According to r2SCAN meta-GGA, the neutral rubidium self-interstitial in double perovskite Rb2NaInF6 (simulation box of 30 atoms) has a displacement d_max of the most displaced host atom of 0.781 Å.
At the r2SCAN meta-GGA level, a cadmium atom occupying a scandium lattice site in RbScGeBr6 (P312) (on 1 of 6 sublattice sites) shows an energy of substitution of 4.98 eV.
At the SCAN+rVV10 level, Co substituting for Ag in LaAgCdP2 (P3m1) (1 in 9) shows a theoretical widest DOS gap near the Fermi level E_F of 0.868 eV and a theoretical HOMO-LUMO gap of 0.868 eV.
According to r2SCAN meta-GGA, an Y3Ir(0 1 0) slab (Pnma) (4.6 Å thick film) has an E_vac − E_F of 2.72 eV.
According to DFT (PBEsol), a thin film exposing the (110) face of Y3Au2Zn (about 13 Å thick, with copper in place of the outermost gold) has an E_vac − E_F of 3.33 eV.
According to TM, Sc2Ir (Fd-3m) (remark: doubtful: it includes the strain energy of another functional's geometry) has a ΔH_f of -0.67 eV per atom.
According to HSE06 hybrid DFT, a Nb3B4(0 1 0) slab (Immm) (4.9 Å thick film) has a theoretical electronic band gap of 0.00 eV. Measurements on bulk Nb3B4 (Immm) find a band gap of 0 eV (metallic, no gap).
At the r2SCAN+D3(BJ)-ATM level, a neutral Br vacancy (23-fold site) in Sr7H12Br2 (P-6) (63-atom cell) shows a total magnetic moment per cell of 1 Bohr magnetons and a maximum local spin moment of 0.014 Bohr magnetons.
According to r2SCAN meta-GGA, a neutral nickel-on-gallium antisite in NiZnGa (P42/mmc) (simulation box of 24 atoms) has an average DOS within approximately ±0.4 eV of the Fermi level of 0.419 states/eV per atom.
According to WC, a Ti2Pd2Sn(0001) slab (R-3m) (9.5 Å thick film) (remark: doubtful: it includes the strain energy of another functional's geometry) has a surface energy per unit area of 1.76 J/m2.
According to DFT-LDA, an antimony atom occupying a selenium lattice site (site 7 of 8) in Mg3Cd2Zn3Se8 (Pm) (on 1 of 16 sublattice sites) (remark: doubtful: the moment doesn't fit the electron count, so bands are partly filled on this k-mesh) has a total magnetic moment per cell of 0.556 Bohr magnetons and a maximum local spin moment of 0.283 Bohr magnetons.
According to DFT (PBEsol), a nitrogen atom occupying an oxygen lattice site in Ra2ScPtO6 (Fm-3m) (on 1 of 24 sublattice sites) has an energy of substitution of 3.95 eV.
At the HSE06 hybrid DFT level, a cadmium atom occupying a zinc lattice site in Mg3ZnO4 (Imm2) (on 1 of 4 sublattice sites) shows a theoretical widest DOS gap near the Fermi level E_F of 3.617 eV and a theoretical HOMO-LUMO gap of 3.617 eV.
According to TM, zinc selenide (P42/mnm) has a theoretical minimum direct energy gap of 1.673 eV. As measured, ZnSe (F-43m) has a band gap of 2.58 eV (298 K, direct).
According to PET-OMat-S (machine-learned potential), a neutral C interstitial in TaMo3Ge4Si4 (Pm) (24-atom cell, from the pure elements) has a formation energy E_f of 2.67 eV.
At the r2SCAN meta-GGA level, a Co3PtNi3(0001) slab (P63/m) (10.2 Å thick film) shows an average DOS within approximately ±0.2 eV of the Fermi level of 0.989 states/eV per atom, a spin polarisation in the vicinity of the Fermi level of -67.75 % and a maximum local spin moment of 2.119 Bohr magnetons.
At the r2SCAN meta-GGA level, MgV4S8 (F-43m) shows a maximum local spin moment of 1.491 Bohr magnetons.
According to r2SCAN meta-GGA, an arsenic atom occupying a tin lattice site (site 6 of 7) in Sn7Ge2Si5 (Imm2) (on 1 of 14 sublattice sites) has an a-axis length of 4.236 Å, a unit cell dimension b of 4.257 Å, a unit cell dimension c of 42.08 Å, an average of the 4 shortest interatomic distances from the doping site of 2.586 Å and a ΔV_atom/V_atom of -1.262 %.
According to HISS, a 2D sheet of Ge8S3Se3Te2 (Cm) (1 ML) has a theoretical minimum direct energy gap of 1.896 eV.
According to r2SCAN-L, Nb8Pd (I4/mmm) has an average DOS within approximately ±0.4 eV of the Fermi level of 0.945 states/eV per atom.
According to HSE06 hybrid DFT, a neutral cadmium-on-lead antisite in PbCdSn2Te4 (P2/m) (relative to the pure elements, supercell of 32 atoms) (remark: doubtful: it includes the strain energy of another functional's geometry) has a formation energy E_f of 0.17 eV.
According to MACE-MPA-0 (machine-learned potential), a NbWMo2(1 1 0) slab (F-43m) (9.0 Å thick film) has a surface energy per unit area of 2.84 J/m2.
At the r2SCAN meta-GGA level, an antimony atom occupying a sulfur lattice site in K2WO3S (P-1) (on 1 of 4 sublattice sites) shows a total magnetic moment per cell of 1 Bohr magnetons and a maximum local spin moment of 0.343 Bohr magnetons.
At the r2SCAN+SOC level, a neutral phosphorus-site vacancy (site 1 of 2) in La5P4Sb (C2/m) (relative to the pure elements, supercell of 30 atoms) (remark: doubtful: it includes the strain energy of another functional's geometry) shows a formation energy E_f of 3.50 eV.
According to MS-B86bl, a VPd2Au2(1 1 0) slab (I4/mmm) (3.9 Å thick film) (remark: doubtful: it includes the strain energy of another functional's geometry) has a surface energy per unit area of 1.58 J/m2.
According to r2SCAN+D4, a sheet of LaAt3 (Cmcm) (2 layers) has a hole effective mass (harmonic mean over directions) of 0.391 mₑ.
At the HISS level, NbVAu10 (C2/m) (remark: not the ground state) shows an average DOS within approximately ±0.4 eV of the Fermi level of 0.262 states/eV per atom, a spin polarisation in the vicinity of the Fermi level of -2.53 % and a maximum local spin moment of 2.727 Bohr magnetons.
According to HSE06 hybrid DFT, ZrNbRuC (P-6m2) has a theoretical electronic band gap of 0.00 eV.
At the DFT-LDA level, the (11-20) surface of ScZrCu4Ga2 (P-6m2) (8.3 Å film) shows an average DOS within approximately ±0.2 eV of the Fermi level of 0.811 states/eV per atom.
According to PET-OMat-S (machine-learned potential), a neutral cobalt-on-zinc antisite (site 1 of 4) in Co2AgZn9 (P4/mmm) (relative to the pure elements, supercell of 48 atoms) has a formation energy E_f of 0.49 eV.
According to r2SCAN meta-GGA, Zr3Co3ZnHg2 (Amm2) has a theoretical electronic band gap of 0.00 eV.
At the HSE06 hybrid DFT level, Pb substituting for Ga (site 2 of 3) in GaAlO3 (Cm) (1 in 9) shows a theoretical widest DOS gap near the Fermi level E_F of 2.145 eV, a theoretical HOMO-LUMO gap of 0.909 eV, a total magnetic moment per cell of 1 Bohr magnetons and a maximum local spin moment of 0.230 Bohr magnetons. Experimentally, GaAlO3 (alloy, R-3c) has a band gap of 6.45 eV (film, XPS energy-loss onset).